{"formula": "manganese gallium nitride", "sg": "Pm3̄m", "xc": "DFT-PBE", "average volume per atom [Å³/atom]": 10.7, "experimental value": "volume 11.85 Å³/atom (diffraction)"}
{"formula": "InBSF₄", "sg": "F4̄3m", "xc": "PET-MAD-S 1.6 (machine-learned potential)", "average volume per atom [Å³/atom]": 12.6}
{"formula": "cubic indium mononitride", "case": "uniaxially strained by +2% along [111]", "xc": "PET-OMat-S (machine-learned potential)", "average volume per atom [Å³/atom]": 16.3, "experimental value": "unstrained InN (P63mc): volume 15.39 Å³/atom (diffraction)"}
{"formula": "Ba2HfRuO6", "sg": "P4/mmm", "case": "-0.8% biaxial strain in the (001) plane", "xc": "DFT-PBEsol", "remark": "not the ground state; doubtful", "average volume per atom [Å³/atom]": 13.4}
{"formula": "AlB5N6", "sg": "R32", "case": "+2% biaxial strain in the (0001) plane", "xc": "GFN1-xTB (tight binding)", "average volume per atom [Å³/atom]": 10.5}
{"formula": "wurtzite zinc monosulfide", "sg": "P6₃mc", "xc": "DFT-PBEsol", "average volume per atom [Å³/atom]": 19.2, "experimental value": "volume 19.81 Å³/atom (diffraction)"}
{"formula": "α-cristobalite SiO2", "sg": "P41212", "case": "at 6 GPa", "xc": "PET-OMat-S (machine-learned potential)", "average volume per atom [Å³/atom]": 12.0, "experimental value": "SiO2 (P41212) at ambient pressure: volume 14.36 Å³/atom (301 K, diffraction)"}
{"formula": "Sb₂Te₂S", "sg": "R3m", "xc": "PBE+D3(BJ)", "average volume per atom [Å³/atom]": 28.4}